{"formula": "KNa2GaO3", "sg": "Pnma", "xc": "r2SCANh", "calculated minimum vertical gap between the valence and conduction bands [eV]": 4.18, "calculated E_gap with SO coupling [eV]": 4.18, "mass per unit volume [g/cm³]": 3.36, "decomposition energy ΔE_d (compound minus competing phases) [meV atom⁻¹]": -10}
{"formula": "CrSeBr", "sg": "Pmmn", "xc": "hybrid DFT (HSE06)", "calculated minimum vertical gap between the valence and conduction bands [eV]": 1.07}
{"formula": "Mg2NiTa2O8", "sg": "C2/m", "xc": "hybrid DFT (HSE06)", "calculated minimum vertical gap between the valence and conduction bands [eV]": 3.90, "calculated E_gap with SO coupling [eV]": 3.89}
{"formula": "Bi2SnSe4", "sg": "R-3m", "xc": "HSE06+D3", "calculated minimum vertical gap between the valence and conduction bands [eV]": 0.52, "mass per unit volume [g/cm³]": 7.49, "decomposition energy ΔE_d (compound minus competing phases) [meV atom⁻¹]": 10}
{"formula": "BiCaNaF6", "sg": "P3", "xc": "hybrid DFT (HSE06)", "calculated minimum vertical gap between the valence and conduction bands [eV]": 6.98}
{"formula": "Zn2WO4", "sg": "Imm2", "xc": "hybrid DFT (HSE06)", "calculated minimum vertical gap between the valence and conduction bands [eV]": 1.80}
{"formula": "LuLiTeS", "sg": "P3m1", "xc": "hybrid DFT (HSE06)", "calculated minimum vertical gap between the valence and conduction bands [eV]": 3.58}
{"formula": "AlInZnS4", "sg": "I-4", "xc": "hybrid DFT (HSE06)", "calculated minimum vertical gap between the valence and conduction bands [eV]": 3.30, "mass per unit volume [g/cm³]": 3.46, "decomposition energy ΔE_d (compound minus competing phases) [meV atom⁻¹]": 1}
{"formula": "ZnCd2S3", "sg": "Cc", "xc": "hybrid DFT (HSE06)", "calculated minimum vertical gap between the valence and conduction bands [eV]": 2.44}
{"formula": "SbB3O6", "sg": "C2", "xc": "hybrid DFT (HSE06)", "calculated minimum vertical gap between the valence and conduction bands [eV]": 5.81}
{"formula": "Zn2CdO3", "sg": "Cc", "xc": "hybrid DFT (HSE06)", "calculated minimum vertical gap between the valence and conduction bands [eV]": 1.73, "calculated E_gap with SO coupling [eV]": 1.72, "mass per unit volume [g/cm³]": 6.09, "decomposition energy ΔE_d (compound minus competing phases) [meV atom⁻¹]": 31}
{"formula": "Cu2MgSiSe3S", "sg": "Cm", "xc": "hybrid DFT (HSE06)", "calculated minimum vertical gap between the valence and conduction bands [eV]": 2.22, "calculated E_gap with SO coupling [eV]": 2.19, "mass per unit volume [g/cm³]": 4.36, "decomposition energy ΔE_d (compound minus competing phases) [meV atom⁻¹]": 7}
{"formula": "CuPt-ordered GaInP2", "xc": "HSE06+D3", "calculated minimum vertical gap between the valence and conduction bands [eV]": 1.68, "calculated E_gap with SO coupling [eV]": 1.64, "mass per unit volume [g/cm³]": 4.61, "decomposition energy ΔE_d (compound minus competing phases) [meV atom⁻¹]": 40, "experiment": "band gap = 1.85 eV (CuPt-ordered, 298 K, ordered alloy, smallest gap observed)"}
{"formula": "defect chalcopyrite Ga2ZnSe4", "xc": "hybrid DFT (HSE06)", "calculated minimum vertical gap between the valence and conduction bands [eV]": 2.57, "experiment": "band gap = 2.2 eV (defect chalcopyrite, 298 K, approximate)"}
{"formula": "NiLiBO3", "sg": "P-6", "xc": "r2SCAN+U", "calculated minimum vertical gap between the valence and conduction bands [eV]": 3.35}
{"formula": "Sc2SeS2", "sg": "Immm", "xc": "hybrid DFT (HSE06)", "calculated minimum vertical gap between the valence and conduction bands [eV]": 2.58}
{"formula": "spinel Cr2ZnS4", "sg": "Fd-3m", "xc": "hybrid DFT (HSE06)", "calculated minimum vertical gap between the valence and conduction bands [eV]": 1.81}
{"formula": "PbSnTeO6", "sg": "P-31c", "xc": "hybrid DFT (HSE06)", "calculated minimum vertical gap between the valence and conduction bands [eV]": 3.64}
{"formula": "CdClF", "sg": "P4/nmm", "xc": "hybrid DFT (HSE06)", "calculated minimum vertical gap between the valence and conduction bands [eV]": 4.12}
{"formula": "bixbyite Gd2O3", "xc": "hybrid DFT (HSE06)", "calculated minimum vertical gap between the valence and conduction bands [eV]": 5.18, "experiment": "Gd2O3 (C2/m): optical gap = 5.1 eV (roughly, at an unstated temperature, by electron energy-loss spectroscopy, on a thinned polycrystal)"}
{"formula": "Y2CaTe4", "sg": "P2/m", "xc": "hybrid DFT (HSE06)", "calculated minimum vertical gap between the valence and conduction bands [eV]": 1.22}
{"formula": "GaTlO2", "sg": "Ima2", "xc": "hybrid DFT (HSE06)", "calculated minimum vertical gap between the valence and conduction bands [eV]": 3.39}
{"formula": "Zn3K2O4", "sg": "C2/c", "xc": "hybrid DFT (HSE06)", "calculated minimum vertical gap between the valence and conduction bands [eV]": 3.12}
{"formula": "β-MnO2", "xc": "hybrid DFT (HSE06)", "calculated minimum vertical gap between the valence and conduction bands [eV]": 2.15, "experiment": "band gap = 0.26 eV (β)"}